Computed values

We ran HSE06 on ZnMg₂BN₃ in P6̄m2 and found that its calculated band gap E_g is 2.1 eV.
When SrSn2As2 in P-3m1 is calculated with HSE06, the calculated band gap E_g is 0.1 eV.
When Na₂Te₃ in Immm is calculated with HSE06, the calculated band gap E_g is 0.5 eV.
When Ag₂BaSiSe₄ in I4̄2m is calculated with HSE06, the calculated band gap E_g is 1.2 eV. In the lab, it shows a band gap of 1.83 eV (tetragonal).
When PbRb₄Br₆ in R3̄c is calculated with HSE06, the calculated band gap E_g is 4.8 eV.
We ran DD-r2SCANH with spin-orbit coupling on SnMgNa₂S₄ in P2/m and found that its calculated band gap E_g is 2.2 eV.
We ran DD-r2SCANH with spin-orbit coupling on Ba3B2Se6 in R-3c and found that its calculated band gap E_g is 4.0 eV.
We ran r²SCAN on AuNb₃ in Pm3̄n and found that its calculated band gap E_g is 0.0 eV. As measured, it has a band gap of 0 eV (A15, a metal, no gap).
When AlSrLiSb₂ in I4̄m2 is calculated with HSE06, the calculated band gap E_g is 0.8 eV.
When PdCuRb₂Cl₅ in P4/mmm is calculated with HSE06, the calculated band gap E_g is 1.8 eV.
When BiCdCs in P6₃/mmc is calculated with HSE06, the calculated band gap E_g is 0.0 eV.
When La2ReO5 in I4/m is calculated with HSE06, the calculated band gap E_g is 2.1 eV.
When Al₂SrS₄ in I422 is calculated with HSE06, the calculated band gap E_g is 4.9 eV.
When InHgF₄ in P1̄ is calculated with HSE06, the calculated band gap E_g is 3.8 eV.
When AgI in R3m is calculated with HSE06, the calculated band gap E_g is 2.0 eV. In the lab, AgI (P63mc) shows a band gap of 2.8 eV.
We ran r²SCAN on CoAsS in Pca21 and found that its calculated band gap E_g is 1.1 eV. In the lab, it shows a band gap of 0.6 eV (cobaltite, 298 K).